With r2SCAN, we obtain for CrGe3La (P6_3/mmc) (without spin polarization) a D(E) averaged from about 0.4 eV below to about 0.4 eV above EF of 0.603 states/eV per atom.

With PBE+D3(BJ), we obtain for AlB7P8 (Imm2) a D(E) averaged from about 0.4 eV below to about 0.4 eV above EF of 0.052 states/eV per atom.

Calculations on In3Na5O4 (C2/m) with TPSS yield a D(E) averaged from about 0.4 eV below to about 0.4 eV above EF of 0.225 states/eV per atom.

Calculations on O3RuSr (Imma) with PBE yield a D(E) averaged from about 0.4 eV below to about 0.4 eV above EF of 0.481 states/eV per atom, a spin polarisation of the electronic states near the Fermi level of -28.37 % and a largest atomic spin magnetic moment of 1.252 μ_B. Experiment gives O3RuSr (perovskite, Pnma) an ordered moment of 1.4 μB (for Ru, neutron diffraction).

With PBEsol, we obtain for NaVO2 (C2/m) (+0.5% biaxial strain in the (001) plane) a D(E) averaged from about 0.4 eV below to about 0.4 eV above EF of 0.561 states/eV per atom, a largest atomic spin magnetic moment of 1.506 μ_B, an energy difference ΔE with respect to the unstrained lattice of 0.334 meV/atom and an average in-plane stress (tensile positive) of 1.320 GPa. In the lab, unstrained NaVO2 (C2/m) shows an ordered moment of 0.98 μB (powder, for V).

Calculations on MoS9W2 (P-3m1) with SCAN yield a D(E) averaged from about 0.4 eV below to about 0.4 eV above EF of 0.611 states/eV per atom.

With PBEsol, we obtain for Co2Ge (Pnma) a D(E) averaged from about 0.4 eV below to about 0.4 eV above EF of 1.049 states/eV per atom, a spin polarisation of the electronic states near the Fermi level of -37.13 % and a largest atomic spin magnetic moment of 0.851 μ_B.

Calculations on O2SnZn (P4mm) with rev-vdW-DF2 yield a D(E) averaged from about 0.4 eV below to about 0.4 eV above EF of 0.118 states/eV per atom.

With PBEsol, we obtain for Hf2N7Zr5 (C2/m) a D(E) averaged from about 0.4 eV below to about 0.4 eV above EF of 0.313 states/eV per atom.

With LDA, we obtain for CN5Ta5Zr (P3m1) a D(E) averaged from about 0.4 eV below to about 0.4 eV above EF of 0.260 states/eV per atom.

With rev-vdW-DF2, we obtain for W3SnS6Se2 (Pm) (+2% biaxial strain in the (001) plane) a D(E) averaged from about 0.4 eV below to about 0.4 eV above EF of 0.182 states/eV per atom.

With PBE, we obtain for VO2 (P21/c) (on the lattice of HfO2) a D(E) averaged from about 0.4 eV below to about 0.4 eV above EF of 0.428 states/eV per atom, a spin polarisation of the electronic states near the Fermi level of 91.39 % and a largest atomic spin magnetic moment of 1.028 μ_B.